CoCu₃ [I4/mmm] by DFT-LDA → total magnetic moment per atom 0.3 μ_B/atom
ordered Ir₂Te₁.₂₅S₁.₇₅ [P1], +2.4% biaxial strain in (001), no Poisson relaxation by PBE0-1/3 (remark: doubtful) → calculated energy gap 1.6 eV
PbSiP2 [P3m1], -1.5% biaxial strain in the (0001) plane by DFT-LDA → DOS within ~0.2 eV of E_F 0.101 states/eV per atom
IrSn4 [P3121] by HSE06 hybrid DFT → calculated energy gap 0.0 eV [experiment: IrSn4 (I41/acd): band gap = 0 eV (a metal, no gap)]
ZrZnPbAl [Pmmm] by PET-OMat-S (machine-learned potential) → ΔE_f -0.1 eV atom⁻¹
HfSbO₄ [C2/m] by rev-vdW-DF2 → DOS within ~0.2 eV of E_F 0.377 states/eV per atom
ordered Cd₀.₂Zn₀.₈S₀.₄Se₀.₆ [Imm2], -2% (100) biaxial strain by Stillinger-Weber (force field) → mean atomic volume 22 A^3/atom
SrCaS2O8 [R-3], +0.8% uniaxial strain along [0001] by MVS → direction-averaged hole mass m_h (harmonic mean) 2.816 m_e
Ga₂Al₅As₇ [R3m] by DFT (PBEsol) → direction-averaged hole mass m_h (harmonic mean) 0.198 m_e
Ti₂Pd₂Co₂ZnAl [P4̄m2] by r²SCAN+rVV10 → DOS within ~0.2 eV of E_F 0.452 states/eV per atom
C₂As₂Te₃ [Pnma] by rVV10 → mean atomic volume 30 A^3/atom
Fe₅GaSi₂ [I4/mmm] by PET-OMat-S (machine-learned potential) → lowest optical phonon frequency at Γ (imaginary shown as negative) 133.5 cm⁻¹
Sc₂Cu₂Ga [P4/mbm], +2.4% uniaxial deformation along [110], cell otherwise fixed by r2SCAN meta-GGA → calculated energy gap 0.0 eV
Al₈N₂P₄SbAs [Fmm2], +1.5% strain applied along the [001] axis by r2SCAN meta-GGA → a-axis length 7.496 Å, b-axis lattice constant 7.522 Å, c-axis lattice parameter 21.07 Å, mass density 3.155 g/cc, average nearest-neighbor distance 2.251 Å, smallest first-neighbour distance of arsenic 2.409 Å
ordered NaBr₀.₅I₀.₅ [R3̄m] by HSE12 → calculated energy gap 4.7 eV
Cr₄AlN₃ [P6₃/mmc] by r2SCAN meta-GGA → total magnetic moment per atom 1.3 μ_B/atom